| Formula | Symmetry | Case | Functional | Remark | Electron affinity χ [eV] | measured |
|---|---|---|---|---|---|---|
| Sn2CGe | No. 160 | (11-20) surface, 7.9 Å thick | PBE | - | 4.0 | - |
| Pb3S2Se | No. 12 | (100) surface, 6.4 Å thick | HSE06 | - | 4.2 | - |
| HfZrN2Cl2 | No. 160 | 2D form, 3-layer stack | r2SCAN+rVV10 | doubtful | 4.6 | - |
| CdHg4Te5 | I-4m2 | (100) surface, 9.4 Å film | PBEsol+D3 | - | 4.1 | - |
| NbSeSBr2 | No. 12 | 2D form, 2-layer stack | r2SCAN+D3(BJ) | - | 4.4 | - |
| Na2BrF | No. 123 | (110) surface, 5.6 Å thick | HSE06@PBE | - | 1.9 | - |
| LaNbO4 (lanthanum niobate) | No. 88 | (001) surface, 11.5 Å thick | PBEsol | - | 3.0 | - |
| Hf2SSe3 | Pm | sheet, 2 layers | LDA | - | 5.4 | - |
| InGaSb2 | No. 156 | (11-20) surface, 9.1 Å thick | LDA | - | 4.1 | - |
| W2SeTe3 | No. 12 | 2D form, 2-layer stack | PBEsol | - | 3.8 | - |
| rock-salt PbS | Fm-3m | (001) surface, 5.9 Å film | HSE06 | - | 2.5 | PbS (Fm-3m): electron affinity 4.6 eV (300 K) |
| Li2TiF6 (lithium hexafluorotitanate) | No. 136 | (001) surface, 17.8 Å thick | LDA | - | 4.0 | - |
| paratellurite (tellurium dioxide) | - | (001) surface, 9.3 Å thick | r2SCAN | - | 2.8 | - |
| Hg2Zn3S4Se | Imm2 | (010) surface, 5.9 Å film | SCAN | - | 4.2 | - |
| hexagonal cadmium telluride | - | (10-10) surface, 16.2 Å thick | PBEsol | - | 4.3 | CdTe (zinc blende, F-43m): electron affinity 4.28 eV (300 K) |
| ScAlN2 | No. 123 | (110) surface, 10.7 Å thick | LDA | - | 2.7 | - |
| BN (boron nitride) | - | 2D form | HSE06 | - | 0.9 | - |
| ZrS2 (zirconium(IV) sulfide) | No. 14 | (001) surface, 6.2 Å thick | HSE06@PBE | - | 4.8 | - |
| In2GaSb3 | Imm2 | (010) surface, 20.3 Å film | PBEsol | - | 4.3 | - |
| SnSi5C6 | P31m | (10-10) surface, 9.5 Å film | LDA | - | 4.2 | - |
| ZrSSe | P3m1 | sheet, 1 layer | PBE+D3(BJ) | - | 5.2 | - |
| ZnSiN2 | R3m | (11-20) surface, 6.2 Å film | PBE0@PBE | - | 3.6 | - |
| MgZnO2 | P4/mmm | (110) surface, 10.5 Å film | LDA | - | 3.4 | - |
| PbSe (lead(II) selenide) | No. 63 | 2D form, 2-layer stack | PBE0@PBE | - | 2.9 | PbSe (Fm-3m): electron affinity 4.2 eV |
| Rb2PtC2 | No. 164 | (11-20) surface, 5.5 Å thick | r2SCAN | - | 0.3 | - |
| AgI | Fm-3m | (110) surface, 6.3 Å film | PBEsol | - | 4.8 | - |
| CdHgZnTe3 | No. 44 | (010) surface, 4.6 Å thick | LDA | - | 4.0 | - |
| magnesium metagermanate ilmenite | - | (0001) surface, 4.6 Å thick | r2SCAN | - | 1.2 | - |
| In6AsP2Sb3 | P31m | (10-10) surface, 20.1 Å film | PBE | - | 4.4 | - |
| AlIn5TeSe3S2 | - | 2D form | HSE06@PBE | doubtful | 4.0 | - |
| WMoS3Se | No. 6 | 2D form, 1-layer slab | PBE+D3(BJ) | doubtful | 4.0 | - |
| rock-salt calcium telluride | - | (110) surface, 6.7 Å thick | PBE+D3(BJ) | - | 3.1 | CaTe (Fm-3m): electron affinity 3.53 eV (temperature dependence of conductivity and thermionic emission) |